Computed values

At the r2SCAN level, NaMn2H3O in I-4m2 shows a max. atomic moment of 3.54 Bohr magnetons, a volume magnetization μ0M of 0.00 T and an energy gain of the FM state over the most stable alternative spin configuration of -226.1 meV per magnetic atom. At the r2SCAN level, YMnGa in P-62m (remark: the magnetic order is undecided) shows a max. atomic moment of 4.02 Bohr magnetons, a volume magnetization μ0M of 0.00 T, an absolute value of the spin polarization at EF of 0.0 % and an energy gain of the FM state over the most stable alternative spin configuration of -191 meV per magnetic atom. At the r²SCAN+rVV10 level, ZnCr2O2Cl4 in C2/m (remark: the magnetic order is undecided) shows a max. atomic moment of 2.42 Bohr magnetons, a volume magnetization μ0M of 0.41 T and an energy gain of the FM state over the most stable alternative spin configuration of 0.0 meV per magnetic atom. According to r²SCAN+rVV10, NiCr2S4 in I41/amd has a max. atomic moment of 2.66 Bohr magnetons, a volume magnetization μ0M of 0.40 T and an absolute value of the spin polarization at EF of 93 %. Experimentally, NiCr2S4 (monoclinic, C2/m) has an ordered moment of 2 μB (for Cr, neutron diffraction). According to r2SCAN, Ca2CrOsO6 in P2_1/m has a max. atomic moment of 2.23 Bohr magnetons, a volume magnetization μ0M of 0.00 T and an energy gain of the FM state over the most stable alternative spin configuration of -174 meV per magnetic atom. According to r2SCAN, rhombohedral gadolinium oxyfluoride has a max. atomic moment of 6.87 Bohr magnetons, a volume magnetization μ0M of 0.00 T and an energy gain of the FM state over the most stable alternative spin configuration of -3 meV per magnetic atom. According to r²SCAN+rVV10, tetragonal copper manganese arsenide has a max. atomic moment of 3.91 Bohr magnetons, a volume magnetization μ0M of 0.00 T, an absolute value of the spin polarization at EF of 0.0 % and an energy gain of the FM state over the most stable alternative spin configuration of -161 meV per magnetic atom. Measurements on MnCuAs (tetragonal Cu2Sb type, P4/nmm) find an ordered moment of 3.6 μB (film, for Mn, 300 K, neutron diffraction). At the PBE level, U3HfSb5 in P6_3/mcm shows a max. atomic moment of 2.34 Bohr magnetons, a volume magnetization μ0M of 0.40 T, an absolute value of the spin polarization at EF of 92 % and an energy gain of the FM state over the most stable alternative spin configuration of 33 meV per magnetic atom. According to r²SCAN+rVV10, AgMn2Se3 in Cc has a max. atomic moment of 4.13 Bohr magnetons, a volume magnetization μ0M of 0.71 T, an absolute value of the spin polarization at EF of 100 % and an energy gain of the FM state over the most stable alternative spin configuration of 34 meV per magnetic atom. At the r²SCAN+rVV10 level, KCrSe in P4/nmm shows a max. atomic moment of 3.82 Bohr magnetons, a volume magnetization μ0M of 0.00 T, an absolute value of the spin polarization at EF of 0.0 % and an energy gain of the FM state over the most stable alternative spin configuration of -413 meV per magnetic atom. According to r²SCAN+U, Mn2OF5 in P1 has a max. atomic moment of 3.27 Bohr magnetons, a volume magnetization μ0M of 0.89 T and an energy gain of the FM state over the most stable alternative spin configuration of 10 meV per magnetic atom. According to r²SCAN+U, NaMn2F7 in C2/c has a max. atomic moment of 3.33 Bohr magnetons, a volume magnetization μ0M of 0.64 T and an energy gain of the FM state over the most stable alternative spin configuration of 6.6 meV per magnetic atom.